First-principles data

crystal & space group & case & method & remark & volume per atom [Å³/atom] & lab value \\
\hline
NaLiH$_4$O$_2$BrI & Pm & external pressure of 8 GPa & DFT-PBEsol & - & 12.1 & - \\
NaScTe$_2$ & P6$_3$/mmc & - & BEEF-vdW & - & 30.1 & - \\
In2PAs & Pmc21 & - & DFT-r2SCAN & - & 27.1 & - \\
Rh$_3$Zn & P4/mmm & - & DFT (LDA) & - & 13.1 & - \\
CdZn$_3$W$_4$O$_{16}$ & P2 & biaxial ε$_∥$ = +1%, (100) plane & DFT-r2SCAN & - & 11.5 & - \\
B2 RhIn & - & biaxial ε$_∥$ = -1%, (001) plane & DFT-PBEsol & - & 16.3 & unstrained RhIn (Pm-3m): volume 16.32 Å³/atom (diffraction) \\
F & I4/m & external pressure of 0.5 GPa & r2SCAN+D3(BJ) & doubtful & 14.7 & - \\
BiNbO$_4$ & Cmc2$_1$ & - & PET-OMAD-S (machine-learned potential) & - & 13.8 & BiNbO4 (P-1): volume 13.55 Å³/atom (diffraction) \\
Si$_7$C & Cm & - & DFT (LDA) & - & 16.8 & - \\
MoAl$_3$Cu$_2$ & P4/mmm & - & DFT-PBEsol & - & 13.7 & - \\
ordered Ge$_{0.5}$Si$_{0.5}$C & P$\bar{4}$m2 & - & DFT-r2SCAN & - & 11.1 & - \\
KLiCdTe$_2$ & I$\bar{4}$m2 & - & DFT-PBEsol & - & 30.2 & - \\
Cu$_2$CdSnSTe$_3$ & Cm & external pressure of 1.5 GPa & DFT-PBEsol & - & 26.3 & - \\
Ca4Zn3HgAs4 & P1 & - & DFT-HSE06 & - & 23.8 & - \\
Zn3MoO6 & R3 & -2% biaxial strain in the (0001) plane & PET-MAD-S 1.6 (machine-learned potential) & - & 10.5 & - \\
RbHgBiF$_6$ & P312 & - & PET-MAD-S 1.6 (machine-learned potential) & - & 21.3 & - \\